We ran PET-MAD-S 1.6 (machine-learned potential) on CaAgAs$_2$ (space group No. 129) (remark: doubtful: it relaxed to a cell whose proportions differ from the given one's by over 8%) and found that its E$_{form}$ is -0.57 eV atom⁻¹.
When AgGeSeF (space group No. 129) is calculated with DFT (LDA), the m$_e$* is 0.58 m0.
When CsCdP3O6 (space group R3) is calculated with DFT (r2SCAN), the harmonic mean of the directional hole effective masses is 1.110 m0.
When LaYRh$_2$In$_4$ (space group No. 12) is calculated with optB88-vdW, the mean density of states in a window of roughly ±0.4 eV centred on E$_F$ is 0.517 states/eV per atom.
When ordered In$_{0.4}$Al$_{0.6}$N (space group No. 12) (ε$_{biax}$ = +1% in the (001) plane) is calculated with DFT (r2SCAN), the maximum first-shell bond length around aluminum is 2.264 Å and the (001) out-of-plane strain is -0.818 %.
We ran DFT-PBEsol on NiPt (space group No. 38) (+0.5% axial strain in the [001] direction) and found that its magnetic moment is 0.55 Bohr magnetons per atom. In the lab, unstrained Ni0.5Pt0.5 (alloy, Fm-3m) shows a saturation moment per atom of 0.22 μB (average moment per atom).
When Mn$_5$FeC$_2$ (space group No. 31) is calculated with DFT (r2SCAN), the unit cell dimension a is 6.581 Å, the b-axis lattice constant is 4.910 Å, the lattice parameter c is 4.402 Å, the D$_{calc}$ is 8.278 g/cm^3, the mean NN distance is 1.957 Å and the shortest C nearest-neighbour distance is 1.932 Å.
We ran WC on InAlB2N4 (space group I-42m) and found that its computed minimum direct band gap is 2.739 eV.